{"compound": "Cu2MoO4", "space_group": "P4/nbm", "method": "r2SCAN+U", "energy of formation [eV/atom]": -1.2}
{"compound": "rhombohedral LiCuBe6Al", "space_group": "R3m, rhombohedral", "method": "DFT (r2SCAN)", "energy of formation [eV/atom]": -0.1}
{"compound": "trigonal ScAsS", "space_group": "P3m1, trigonal", "method": "DFT (r2SCAN)", "energy of formation [eV/atom]": -1.5}
{"compound": "hexagonal BaAl3", "space_group": "P6_3/mmc, hexagonal", "method": "DFT (r2SCAN)", "energy of formation [eV/atom]": -0.2}
{"compound": "monoclinic Mn2BeB7", "space_group": "Pm, monoclinic", "method": "DFT (r2SCAN)", "energy of formation [eV/atom]": -0.2}
{"compound": "pyrite-type PtSb2", "method": "r2SCAN+rVV10", "energy of formation [eV/atom]": -0.5, "lab value": "formation enthalpy = -161 kJ/mol (at 298 K, by direct synthesis calorimetry)"}
{"compound": "orthorhombic GdTaON2", "space_group": "Pna2_1, orthorhombic", "method": "DFT (r2SCAN)", "energy of formation [eV/atom]": -2.2}
{"compound": "hexagonal YZrIn", "space_group": "P6_3/mmc, hexagonal", "method": "DFT (r2SCAN)", "energy of formation [eV/atom]": -0.3}
{"compound": "trigonal Re3OsO", "space_group": "P-3m1, trigonal", "method": "DFT (r2SCAN)", "energy of formation [eV/atom]": -0.5}
{"compound": "VO2", "space_group": "I4/m", "method": "DFT (r2SCAN)", "energy of formation [eV/atom]": -2.6, "lab value": "VO2 (α): formation enthalpy = -714.1 kJ/mol (298 K)"}
{"compound": "PbSnSbO6", "space_group": "P312", "method": "DFT (r2SCAN)", "energy of formation [eV/atom]": -1.5}
{"compound": "rhombohedral Ba4SrFeSb2O12", "space_group": "R-3m, rhombohedral", "method": "r2SCAN+U", "energy of formation [eV/atom]": -2.5}
{"compound": "tetragonal Y2ScAlN", "space_group": "P4/mmm, tetragonal", "method": "DFT (r2SCAN)", "energy of formation [eV/atom]": -1.1}
{"compound": "tetragonal WMoO4", "space_group": "P-42_1m, tetragonal", "method": "r2SCAN+U", "energy of formation [eV/atom]": -2.1}
{"compound": "α-La2S3", "method": "r2SCAN+rVV10", "energy of formation [eV/atom]": -2.5, "lab value": "formation enthalpy = -1184.1 kJ/mol (rhomb, 298 K)"}
{"compound": "cubic ScIr2In", "space_group": "Fm-3m, cubic", "method": "DFT (r2SCAN)", "energy of formation [eV/atom]": -0.7}
{"compound": "orthorhombic HfNbBi2", "space_group": "Amm2, orthorhombic", "method": "r2SCAN+D4", "energy of formation [eV/atom]": -0.1}
{"compound": "trigonal Ge5Te6Cl8", "space_group": "P-3, trigonal", "method": "r2SCAN+rVV10", "energy of formation [eV/atom]": -0.5}
{"compound": "orthorhombic BiTaTeO6", "space_group": "Pna2_1, orthorhombic", "method": "DFT (r2SCAN)", "energy of formation [eV/atom]": -2.0}
{"compound": "rhombohedral CaMgS2", "space_group": "R-3m, rhombohedral", "method": "DFT (r2SCAN)", "energy of formation [eV/atom]": -2.0}
{"compound": "hexagonal MoTeSe", "space_group": "P6_3mc, hexagonal", "method": "optB86b-vdW", "energy of formation [eV/atom]": -0.4}
{"compound": "rhombohedral CaTi3N4", "space_group": "R-3m, rhombohedral", "method": "DFT (r2SCAN)", "energy of formation [eV/atom]": -1.8}
{"compound": "monoclinic Sr2Hf3O8", "space_group": "C2/m, monoclinic", "method": "r2SCAN0", "energy of formation [eV/atom]": -3.7}
{"compound": "GaAl4B6", "space_group": "R-3m", "method": "DFT (LDA)", "energy of formation [eV/atom]": 0.0}